Calculated properties

At the HSE06 level, cubic lithium zirconium rhodium germanide (LiZrRhGe) [F-43m] shows a mean atomic volume of 14.9 Å3/atom.
At the rVV10 level, SrKTlO2 [C2/m] shows a mean atomic volume of 21.3 Å3/atom.
According to PBEsol, AlNbO4 [I-4m2] (remark: doubtful: it relaxed to a cell whose proportions differ from the given one's by over 8%) has a mean atomic volume of 11.4 Å3/atom.
According to PBEsol, tetragonal ordered Ga0.8Al0.2N [I-4m2] has a mean atomic volume of 11.2 Å3/atom.
According to PET-OMAD-S (machine-learned potential), TaNb2N3 [R32] has a mean atomic volume of 10.7 Å3/atom.
In the lab, PtS (P42/mmc) shows a volume of 18.36 Å³/atom (diffraction). At the WC level, tetragonal PtS shows a mean atomic volume of 18.4 Å3/atom.
According to HISS, orthorhombic Ni3IrCo4 intermetallic [C222] (remark: doubtful: the cell isn't fully relaxed) has a mean atomic volume of 12.5 Å3/atom.
According to r²SCAN, monoclinic Ca2Sn3Al intermetallic [Cm] has a mean atomic volume of 26.9 Å3/atom.
According to PET-OMAD-S (machine-learned potential), rhombohedral chromium boride (CrB3) [R-3m] has a mean atomic volume of 7.7 Å3/atom.
According to PBEsol, orthorhombic hafnium selenide (HfSe2) [Fddd] has a mean atomic volume of 24.9 Å3/atom.
When unstrained TiSi2 (Fddd) is measured, the volume is 14.14 Å³/atom (diffraction). According to PET-OMat-S (machine-learned potential), C54 TiSi2 [Fddd] (+1.2% uniaxial strain along [001]) has a mean atomic volume of 14.3 Å3/atom.
According to rVV10, rhombohedral ThOHCl [R-3m] has a mean atomic volume of 17.0 Å3/atom.
At the SevenNet-l3i5 (machine-learned potential) level, rhombohedral Zn3MgGe2O8 [R-3m] shows a mean atomic volume of 10.7 Å3/atom.
At the HSE06 level, cubic PtAg3 intermetallic [Pm-3m] (+2% (111) biaxial strain) shows a mean atomic volume of 17.2 Å3/atom.
In the lab, GaCuO2 (R-3m) shows a volume of 11.32 Å³/atom (diffraction). According to PBEsol, alpha-GaCuO2 has a mean atomic volume of 10.9 Å3/atom.
According to r2SCAN+D3(BJ), rhombohedral Cd2RbBO3Cl2 [R32] has a mean atomic volume of 25.0 Å3/atom.
At the r²SCAN level, KMg4SbBi2 [P4/mmm] (+1.6% uniaxial strain along [001]) shows a mean atomic volume of 31.8 Å3/atom.
At the PBEsol level, cubic barium strontium niobium oxide (BaSrNb2O6) [Fm-3m] (at 7.5 GPa) shows a mean atomic volume of 12.8 Å3/atom.
According to PET-OMat-S (machine-learned potential), orthorhombic zirconium tantalum carbide (ZrTa2C) [Cmmm] (+2% (001) biaxial strain) has a mean atomic volume of 16.9 Å3/atom.
In the lab, InS (Pnnm) shows a volume of 23.29 Å³/atom (diffraction). According to r2SCAN+D3(BJ), InS [R3m] has a mean atomic volume of 26.4 Å3/atom.
According to OFR2, ScPd4CuGa2 [P4/mmm] has a mean atomic volume of 14.6 Å3/atom.
When AgNCO (R-3) at ambient pressure is measured, the volume is 16.27 Å³/atom (diffraction). At the r²SCAN level, trigonal silver fulminate (AgNCO) [R-3] (at 12 GPa) shows a mean atomic volume of 12.5 Å3/atom.
Measurements on SrZn2 (Imma) find a volume of 24.28 Å³/atom (diffraction). At the MS1 level, tetragonal SrZn2 intermetallic [I4_1/amd] shows a mean atomic volume of 25.4 Å3/atom.
According to PET-MAD-S 1.6 (machine-learned potential), Cu3Al5 [P2/m] has a mean atomic volume of 14.0 Å3/atom.
According to optB88-vdW, AgCu [P63/mmc] has a mean atomic volume of 17.0 Å3/atom.
At the r2SCAN+rVV10 level, monoclinic MgB2O4 [C2/c] shows a mean atomic volume of 7.8 Å3/atom.
At the r²SCAN level, InGa3AlP5 [Cm] shows a mean atomic volume of 21.3 Å3/atom.
According to optB88-vdW, tetragonal lanthanum cobalt boride (LaCo2B2) [I4/mmm] (at 6 GPa) has a mean atomic volume of 12.8 Å3/atom.
At the PBEsol level, hexagonal tin carbide (SnC) [P6_3mc] shows a mean atomic volume of 15.9 Å3/atom.
At the HSE06 level, tetragonal calcium tin sulfide (CaSnS2) [P4/mmm] shows a mean atomic volume of 23.9 Å3/atom.
According to r²SCAN, cubic Ca2AuGa intermetallic [Fm-3m] has a mean atomic volume of 23.9 Å3/atom.
At the SCAN level, tetragonal K3RbMg4Bi4 intermetallic [I4mm] shows a mean atomic volume of 34.2 Å3/atom.